DFT-HSE06 predicts that Cu2InAlO4 (P-31m) (remark: doubtful: it includes the strain energy of another functional's geometry) has an energy relative to the P-3m1 order of -57.39 meV/atom.
DFT-HSE06 gives CaGaGeH (#156) a calculated smallest direct gap of 1.513 eV.
AM05 predicts that orthorhombic MgSiN2 (Pna21) has a volume of 10.8 Å³/atom.
DFT-PBEsol predicts that PtCoOSe (#160) has an energy of formation of -0.32 eV/atom.
LAK predicts that Fe₂Pd₃Ag₃ (#99) has a net moment of 0.96 μB/atom.
DFT-PBEsol predicts that V₂O₂Se (#139) has a density of states within about 0.2 eV of the Fermi level of 0.488 states/eV per atom, a spin polarisation near the Fermi level of 50.10 % and a largest spin moment on one atom of 1.733 μB.
DFT (LDA) gives a sheet of MgO an electron affinity of 2.24 eV.
DFT-PBEsol gives Pt₂GeSi (#11) a density of states within about 0.2 eV of the Fermi level of 0.250 states/eV per atom.
DFT-PBE gives Ti₃NbB₄ (#6) a shortest distance from Nb to its first shell of neighbours of 2.386 Å and a longest distance from Nb to its first shell of neighbours of 2.569 Å.
DFT (LDA) predicts that ZrSnS₂Se₂ (#6) has a lowest optical phonon at the zone centre (negative if imaginary) of 58.50 cm⁻¹.
PET-OMat-S (machine-learned potential) gives PbPd₃S₄ (#47) (remark: without LO-TO splitting) a top optical phonon of 384 cm-1.
PET-MAD-S 1.6 (machine-learned potential) gives Zn₈S₂Se₃Te₃ (#6) a volume of 24.0 Å³/atom.
DFT (LDA) predicts that Pd₂AuAg (#225) (fixed Pd₂AuIn cell) (remark: doubtful) has a density of states within about 0.2 eV of the Fermi level of 0.559 states/eV per atom and a mean Fermi velocity of 3.484 10⁵ m/s.
MACE-MPA-0 (machine-learned potential) gives Sc4GaN5 (R-3m) a shear modulus (Hill average) of 132.5 GPa, a Young's modulus (Hill average) of 325.7 GPa, an elastic constant C11 of 403.9 GPa, an elastic constant C12 of 113.5 GPa, an elastic constant C13 of 86.56 GPa and an elastic constant C33 of 421.7 GPa.
MACE-MPA-0 (machine-learned potential) gives LaNiPS (#129) (remark: doubtful: it relaxed to a cell whose proportions differ from the given one's by over 8%) an energy of formation of -1.14 eV/atom.
PBE+D3 predicts that InGaAlP₃ (#8) has a volume of 22.6 Å³/atom.
DFT-r2SCAN gives calcite CaCO₃ (under biaxial strain of +0.8% in the (0001) plane) a volume of 12.4 Å³/atom. As measured, unstrained CaCO3 (R-3c) has a volume of 12.25 Å³/atom (295 K, diffraction).
HSE06@PBE predicts that Mg₅Zn₂O₇ (#12) (uniaxial [010] strain of +1.5%) has a calculated smallest direct gap of 5.324 eV.
DFT (LDA) predicts that niccolite (NiAs) has a lowest optical phonon at the zone centre (negative if imaginary) of 121.0 cm⁻¹.
rev-vdW-DF2+U gives SrAl₂TiO₆ (#155) a hole mass (harmonic mean over directions) of 1.439 m_e.
DFT-r2SCAN gives Al2NP (P3m1) an elastic constant C44 of 58.60 GPa, a Poisson's ratio (Hill average) of 0.264, a Vickers hardness (empirical estimate) of 10.36 GPa, a longitudinal speed of sound in a polycrystal of 8.820 km/s, a transverse speed of sound in a polycrystal of 4.996 km/s and an elastic Debye temperature of 671.5 K.
DFT-PBE predicts that Nb₂Mo₂CN₃ (#10) (uniaxial [010] strain of +2%, laterally clamped) has a calculated band gap of 0.00 eV.
DFT (LDA) predicts that AgZnF₃ (#62) has a calculated smallest direct gap of 1.310 eV.
DFT-PBEsol gives VRuO₃ (#155) a net moment of 0.17 μB/atom.
PBE+D3(BJ) predicts that CaCdBr₄ (#12) (fixed CaCdCl₄ cell) has a calculated smallest direct gap of 3.096 eV.
SCAN gives SrCaO2 (R-3m) a mean electron mass of 0.55 m_e.
DFT-PBEsol predicts that TaNbC₂ (#164) has a volume of 11.0 Å³/atom.
DFT-PBEsol gives VTaTiC₃ (#156) a volume of 9.9 Å³/atom.
DFT (LDA) gives TiS₂ (#164) (remark: without LO-TO splitting) a top optical phonon of 386 cm-1.
Buckingham (force field) predicts that anatase TiO₂ (#141) (uniaxial [001] strain of -0.75%) has an energy relative to the unstrained cell of 0.333 meV/atom and a uniaxial stress, positive in tension of -1.266 GPa.
PET-MAD-S 1.6 (machine-learned potential) predicts that RbI₃ (#139) has an energy of formation of -0.88 eV/atom. Experiment gives RbI3 (orthorhombic, Pnma) a formation enthalpy of -345 kJ/mol.
GLLB-SC predicts that TiPtGe (#216) (fixed HfPtGe cell) has a calculated smallest direct gap of 1.952 eV.